Simulation summary

[HSE06] AuAlS2 (I4/mcm, no. 140) (remark: without LO-TO splitting): highest phonon wavenumber at q = 0 (without LO–TO splitting) = 494 cm-1
[PBEsol] Ba2CoAgC (P4/mmm), at 3 GPa (remark: without LO-TO splitting): highest phonon wavenumber at q = 0 (without LO–TO splitting) = 731 cm-1
[r2SCAN] HfZnIn2 (P4/mmm, no. 123) (remark: without LO-TO splitting): highest phonon wavenumber at q = 0 (without LO–TO splitting) = 178 cm-1
[PBEsol] B4 magnesium selenide, (10-10) in-plane biaxial strain of -1.5% (remark: without LO-TO splitting): highest phonon wavenumber at q = 0 (without LO–TO splitting) = 290 cm-1
[PBEsol] MgZnS2 (I-42d), at 1 GPa (remark: without LO-TO splitting): highest phonon wavenumber at q = 0 (without LO–TO splitting) = 361 cm-1
[PET-OMat-S (machine-learned potential)] Ti3Zn2Ge (P4/mmm, no. 123) (remark: without LO-TO splitting): highest phonon wavenumber at q = 0 (without LO–TO splitting) = 255 cm-1
[PBEsol] MoNi3Al2 (P4/mmm) (remark: without LO-TO splitting): highest phonon wavenumber at q = 0 (without LO–TO splitting) = 330 cm-1
[HSE06] Sr2RuGa (R3m), -0.75% biaxial strain in the (0001) plane (remark: without LO-TO splitting): highest phonon wavenumber at q = 0 (without LO–TO splitting) = 255 cm-1
[r2SCAN] Hg3In3As2PSe3 (Cm, no. 8), (010) in-plane biaxial strain of +3% (remark: without LO-TO splitting): highest phonon wavenumber at q = 0 (without LO–TO splitting) = 303 cm-1
[N12] LiCaIrH6 (F-43m, no. 216) (remark: without LO-TO splitting): highest phonon wavenumber at q = 0 (without LO–TO splitting) = 2104 cm-1
[r2SCAN] Ni4NbWAl6 (C2/m, no. 12) (remark: without LO-TO splitting): highest phonon wavenumber at q = 0 (without LO–TO splitting) = 443 cm-1
[PBEsol] Ba2CaNbO6 (C2/m, no. 12) (remark: without LO-TO splitting): highest phonon wavenumber at q = 0 (without LO–TO splitting) = 736 cm-1
[HSE06] MgZrRu4 (F-43m, no. 216), keeping the MgZrFe4 lattice (remark: without LO-TO splitting): highest phonon wavenumber at q = 0 (without LO–TO splitting) = 325 cm-1
[PBEsol] TiNbGa2 (P4/mmm) (remark: without LO-TO splitting): highest phonon wavenumber at q = 0 (without LO–TO splitting) = 299 cm-1
[PET-OMat-S (machine-learned potential)] WRu (Pmma, no. 51) (remark: without LO-TO splitting): highest phonon wavenumber at q = 0 (without LO–TO splitting) = 203 cm-1
[r2SCAN] delta′-dititanium nitride (I41/amd, no. 141) (remark: without LO-TO splitting): highest phonon wavenumber at q = 0 (without LO–TO splitting) = 634 cm-1
[r2SCAN] ScGaAl2N4 (P3m1, no. 156), uniaxial strain ε = +0.5% along [0001] (remark: without LO-TO splitting): highest phonon wavenumber at q = 0 (without LO–TO splitting) = 782 cm-1
[HSE06+D3] Ga2TeS (P63mc, no. 186), (0001) in-plane biaxial strain of +2.4% (remark: without LO-TO splitting): highest phonon wavenumber at q = 0 (without LO–TO splitting) = 300 cm-1
[GFN1-xTB (tight binding)] AlAs (Pa-3) (remark: without LO-TO splitting): highest phonon wavenumber at q = 0 (without LO–TO splitting) = 339 cm-1 [observed: AlAs (zinc blende, F-43m): highest zone-centre phonon 363 cm⁻¹ (Raman)]
[LDA] Hf4N (Pm-3m) (remark: without LO-TO splitting): highest phonon wavenumber at q = 0 (without LO–TO splitting) = 529 cm-1
[r2SCAN] Li2Mg2TlGaO6 (C2, no. 5) (remark: without LO-TO splitting): highest phonon wavenumber at q = 0 (without LO–TO splitting) = 598 cm-1
[WC] MgHgSe2 (P-4m2), +2.4% biaxial strain in the (001) plane (remark: without LO-TO splitting): highest phonon wavenumber at q = 0 (without LO–TO splitting) = 276 cm-1
[PBEsol] CsKTiF6 (P312, no. 149) (remark: without LO-TO splitting): highest phonon wavenumber at q = 0 (without LO–TO splitting) = 578 cm-1
[PBEsol] AgZn2Ga (R3m), +1.12% shear strain between [1-100] and [11-20] (remark: without LO-TO splitting): highest phonon wavenumber at q = 0 (without LO–TO splitting) = 209 cm-1